Simulation summary

compound, symmetry, case, functional, result, expt.
silicon(IV) selenide (SiSe₂), #21, -, HSEsol, calculated smallest direct gap 1.671 eV, -
Tl₂CdZnF₆, #123, "under biaxial strain of +2.4% in the (001) plane, other dimensions fixed", HSE06, "calculated smallest direct gap 5.085 eV; energy relative to the unstrained cell 7.446 meV/atom; mean in-plane stress, positive in tension 3.244 GPa", -
ordered Hf₀.₂Zr₀.₈Se₂, #164, "under uniaxial strain of +3% in the [112̄0] direction, other dimensions fixed", PBE0-1/3, calculated smallest direct gap 2.761 eV, -
CuSiSbS, #160, -, HSE06, calculated smallest direct gap 1.716 eV; hole mass (harmonic mean over directions) 0.262 m_e, -
ScAl₂N₃, #119, -, PBEsol, calculated smallest direct gap 2.377 eV, -
Tl3TeBr, C2/m, -, HSEsol, calculated smallest direct gap 1.187 eV, -
InGa₂AlO₆, #148, -0.75% equibiaxial strain in (0001), PBEsol, calculated smallest direct gap 3.000 eV, -
CsNaLiSb, #160, -, LDA, calculated smallest direct gap 0.251 eV, -
Sb₂O₂S, #15, -, r2SCAN, calculated smallest direct gap 1.591 eV, -
Ba₂LaNbO₆, #12, +1% [010] uniaxial strain, DD-RSH-CAM+SOC, calculated smallest direct gap 5.839 eV, -
Rb₂LiRhBr₆, #164, -, HSE06, calculated smallest direct gap 2.840 eV, -
K2CdCl2Br2, I4/mmm, on the lattice of Rb2CdCl2Br2, PBE0, calculated smallest direct gap 4.865 eV, -
ordered Ga₀.₄Al₀.₆N, #160, at 4 GPa, mTASK, calculated smallest direct gap 4.205 eV, "Ga0.4Al0.6N (alloy, wurtzite, P63mc): band gap 4.72 eV (film, 295 K, optical transmission)"
CsLiGeF₆, #149, -1.5% equibiaxial strain in (0001), r2SCAN, calculated smallest direct gap 7.286 eV, -
AlB₂N₃, #8, at 16 GPa, HSE06, calculated smallest direct gap 4.519 eV, -
SrBi₂O₆, #162, "under biaxial strain of +4.5% in the (101̄0) plane, other dimensions fixed", PBEsol, calculated smallest direct gap 1.275 eV, -
NaBa₂AgBr₆, #146, at 2 GPa, DD-r2SCANH, calculated smallest direct gap 5.550 eV, -
Hg₂GeO₄, #70, -, HISS, calculated smallest direct gap 3.380 eV, -
RbNa2H3, Immm, "+1.5% uniaxial strain along [001], other dimensions held", rSCAN, calculated smallest direct gap 3.533 eV, -
Al₂SSe₂, #109, -, r2SCAN+D3(BJ), calculated smallest direct gap 3.077 eV, -
CdHg₂S₃, #44, -, HSE06, calculated smallest direct gap 0.920 eV, -
Na₂MgSiSe₄, #121, -, HSEsol, calculated smallest direct gap 3.224 eV, -
VNO₂F₆, #65, -, DSH, calculated smallest direct gap 8.242 eV, -
InGa₃Al₂P₆, #21, -, optB88-vdW, calculated smallest direct gap 1.757 eV, -
ScAlN2, P-3m1, -, HSE06, calculated smallest direct gap 2.485 eV, -
phenacite-type germanium(IV) nitride, -, -1% equibiaxial strain in (101̄0), HSE06, calculated smallest direct gap 3.805 eV, -
KAgZn₃O₄, #8, +1.6% equibiaxial strain in (010), HSE06, "calculated smallest direct gap 1.674 eV; energy relative to the unstrained cell 3.404 meV/atom; mean in-plane stress, positive in tension 2.442 GPa", -
HgBi₂F₈, #12, -, GW (G₀W₀@HSE06), calculated smallest direct gap 6.446 eV, -
AsF₄, #1, at 3 GPa, evGW0@r2SCAN, calculated smallest direct gap 9.026 eV, -
BeHg₃S₄, #121, -, DD-PBE0, calculated smallest direct gap 1.242 eV, -
LiAuO₂, #63, -, HSE06, calculated smallest direct gap 3.022 eV, -
SrCu2Te2, I4/mmm, -1.2% uniaxial strain along [100], HSE06, "calculated smallest direct gap 1.113 eV; energy relative to the unstrained cell 0.991 meV/atom; uniaxial stress, positive in tension -1.076 GPa", -